Simulation summary

## lithium iron oxide Li2FeO3 (space group P-1, #2)
PBEsol+DMFT at 600 K results
magnetic ions' share of the states at the poorer edge of that gap: 44 %

## intermetallic Lu2Pd4ZnSn (space group P4/mmm, #123)
PBE results
shear modulus: 24 GPa
Young's modulus: 67 GPa

## silver iron indium oxide AgFeIn4O8 (space group F-43m, #216)
r²SCAN+U results
largest atomic moment: 3.93 μB
magnetisation: 0.00 T
lead of parallel spins over the best other order: -12.6 meV per magnetic atom

## tungsten oxide WO3 (space group P2_1/m, #11)
HSE06 results
theoretical band gap: 2.60 eV
observed: WO3 (P21/c): band gap 2.7 eV (indirect)

## magnesium scandium chromium sulfide Mg2ScCr3S8 (space group R-3m, #166)
r²SCAN results
spin polarisation of a current along its best direction: 0.0 %
largest altermagnetic splitting: 0.00 eV
mean altermagnetic splitting: 0.000 eV

## potassium copper hydride KCuH2 (space group Immm, #71)
r²SCAN results
theoretical band gap: 1.52 eV

## silver iron chloride AgFeCl6 (space group R3, #146)
r²SCAN+U+rVV10 results
density: 3.28 g/cm³
energy above competing phases: 39 meV/atom

## scandium copper antimonide ScCuSb (space group P6_3mc, #186)
PBE results
theoretical band gap: 0.00 eV

## CsPd2F5 (space group Imma)
r²SCAN+rVV10 results
largest altermagnetic splitting: 0.39 eV
mean altermagnetic splitting: 0.050 eV
lead of the best altermagnetic order over the best other: 2.6 meV per magnetic atom

## Rb2MnSe2 (space group Ibam)
PBE results
density: 3.81 g/cm³
energy above competing phases: -35 meV/atom
cohesive energy: 3.10 eV/atom

## lithium nickel chromium oxide LiNi2CrO4 (space group P-1, #2)
r²SCAN+U results
volume: 8.9 Å³/atom

## magnesium aluminum oxide MgAl2O4 (space group R3m, #160)
HSE06 results
volume: 9.4 Å³/atom
observed: MgAl2O4 (Fd-3m): volume 9.42 Å³/atom (diffraction)